Calculated properties

According to MACE-MPA-0 (machine-learned potential), Ti₃Hf₂C₂N₃ (Imm2) (-1% biaxial strain in the (001) plane) has an average volume per atom of 10.6 Å³/atom.

According to SevenNet-0 (machine-learned potential), wurtzite gallium monoarsenide (-1.6% uniaxial strain along [1-100]) has a min. optical phonon freq. at Γ (imag. as negative) of 65.14 cm⁻¹.

At the DFT (LDA) level, CrFeCl4 (Cm) (-2.4% biaxial strain in the (001) plane) shows an average volume per atom of 18.5 Å³/atom.

At the MACE-MPA-0 (machine-learned potential) level, Mg₅S₄Se (Cm) (remark: without LO-TO splitting) shows a highest phonon wavenumber at q = 0 (without LO–TO splitting) of 342 cm⁻¹.

At the DFT-PBE level, NiAgCu₂ (R3m) (-2% uniaxial strain along [0001]) shows a cell parameter a of 2.691 Å, a c-axis lattice parameter of 25.14 Å, a ρ of 9.281 g cm⁻³, a mean distance to the closest neighbouring atom of 2.544 Å, a distance from silver to the closest atom in its first coordination shell of 2.691 Å and a longest Ag–neighbour distance in the first coordination sphere of 2.734 Å.

At the GW (G0W0 from LDA) level, SrBrI (P3m1) shows a calculated energy band gap of 5.85 eV. In experiments on SrBrI (Pnma), the optical gap is 5.7 eV (78 K).

According to DFT (LDA), MnTaSe₂Te₂ (P6̄m2) (remark: not the ground state) has an electronic density of states near the Fermi level (within about 0.2 eV) of 0.743 states/eV per atom, a spin polarization P close to the Fermi level of -12.57 % and a largest local spin magnetic moment μ_spin of 2.901 μB.

At the DFT-PBEsol level, SrPbHfTiO6 (I-4) (+2% biaxial strain in the (100) plane) shows a c-axis lattice parameter of 8.223 Å, a ρ of 7.849 g cm⁻³, a mean distance to the closest neighbouring atom of 2.078 Å, a distance from oxygen to the closest atom in its first coordination shell of 1.915 Å, a longest O–neighbour distance in the first coordination sphere of 2.188 Å and an ε_zz (z normal to the (100) plane) of -1.386 %.

According to revPBE+D3(BJ), α-NaOH (Cmcm) (-1% uniaxial strain along [100]) has a m_e* of 0.52 m_e.

At the SevenNet-l3i5 (machine-learned potential) level, Sn₃GeO₈ (I4̄2m) (at 5 GPa) shows an average volume per atom of 11.0 Å³/atom.

At the vdW-DF-cx level, β-Si3N4 (P63/m) (started as P63/m) (remark: doubtful: it includes the strain energy of another functional's geometry) shows an energy per atom referenced to the P31c structure of -3.35 meV/atom.

At the DFT (LDA) level, W3NbS7Se (P3m1) shows an electronic density of states near the Fermi level (within about 0.4 eV) of 0.191 states/eV per atom.

At the WC level, NiCu₄ (R3̄m) (-2.4% uniaxial strain along [0001]) shows an electronic density of states near the Fermi level (within about 0.2 eV) of 0.472 states/eV per atom.

According to DFT (LDA), KNa₂Cl₃ (Immm) (+2% uniaxial strain along [100]) has a calculated minimum direct energy gap of 4.856 eV.

At the DFT (LDA) level, SnVS2Te2 (P-6m2) shows a magnetic moment per atom of 0.10 Bohr magnetons per atom.

At the DFT-HSE06 level, shandite-type Co₃InSnS₂ shows a calculated energy band gap of 0.89 eV.

At the DFT (LDA) level, 1T-hafnium(IV) sulfide shows a calculated minimum direct energy gap of 1.685 eV.

At the SCAN level, Cu2ZnHfSe4 (I-42m) (remark: doubtful) shows a harmonic mean of the directional hole effective masses of 1.544 m_e.

At the DFT-PBE level, CoCu (P6̄m2) (+0.75% biaxial strain in the (10-10) plane) shows an electronic density of states near the Fermi level (within about 0.2 eV) of 0.876 states/eV per atom, a mean magnitude of the group velocity on the Fermi surface of 3.520 10⁵ m/s, a spin polarization P close to the Fermi level of -62.93 % and a largest local spin magnetic moment μ_spin of 1.693 μB.

At the revPBE+D3(BJ) level, GaAl₂F₉ (P3̄m1) shows a m_e* of 0.94 m_e.

According to PET-OMat-S (machine-learned potential), LaInGe (P6̄m2) has a min. optical phonon freq. at Γ (imag. as negative) of -56.71 cm⁻¹.

According to PET-MAD-S 1.6 (machine-learned potential), ScInN2 (R-3m) (+1.6% uniaxial strain along [0001]) has a strain energy per atom of 3.348 meV/atom and a uniaxial stress (tension positive) of 5.526 GPa.

According to DFT (LDA), Ag₃In₃Sn₂ (Pmm2) (at 2 GPa) has an average volume per atom of 21.2 Å³/atom.

According to PBE+D3(BJ), InGaSe₂Te (R3m) has a ρ of 6.295 g cm⁻³, a mean distance to the closest neighbouring atom of 2.726 Å, a cell parameter a of 3.862 Å, a c-axis lattice parameter of 28.80 Å and an average In-site bond length (6 nearest neighbors) of 2.864 Å.

According to PET-OMat-S (machine-learned potential), Ta₃Nb₂VN₆ (Pm) has an average volume per atom of 10.7 Å³/atom.

At the MACE-MPA-0 (machine-learned potential) level, RuIrO₄ (Cmmm) (-2.4% biaxial strain in the (010) plane) shows a strain energy per atom of 21.43 meV/atom and an average of the two in-plane principal stresses (tension taken as positive) of -13.44 GPa.

According to DFT-r2SCAN, PbBi₂TiO₆ (Pmm2) has a cell parameter a of 3.650 Å, a unit-cell parameter b of 7.752 Å, a c-axis lattice parameter of 6.055 Å, a ρ of 7.454 g cm⁻³ and a mean distance to the closest neighbouring atom of 2.070 Å.

At the rigid-ion Morse (force field) level, bridgmanite (magnesium metasilicate) shows an average volume per atom of 8.7 Å³/atom. When MgSiO3 (Pnma) is measured, the volume is 8.13 Å³/atom (diffraction).

According to DFT-r2SCAN, Cu₄O₂SeS (P2) has a calculated energy band gap of 0.00 eV.

According to DFT-PBE, WGeO₄ (Pnna) (-0.5% biaxial strain in the (010) plane) has an average volume per atom of 13.6 Å³/atom.

At the PET-OMat-S+D3(BJ) (machine-learned potential) level, Ga₂AlP₃ (Cc) shows an energy relative to the ordered Imm2 structure of 0.050 meV/atom.

At the DFT-PBEsol level, Na4PbO4 (P-1) shows a ρ of 4.299 g cm⁻³, a mean distance to the closest neighbouring atom of 2.185 Å, a cell parameter a of 5.950 Å, a unit-cell parameter b of 5.953 Å, a c-axis lattice parameter of 8.989 Å and an average Pb-site bond length (4 nearest neighbors) of 2.080 Å. Experiment gives it a = 5.922, c = 8.985 Å (single crystal, single-crystal X-ray diffraction, on the paper's own axes).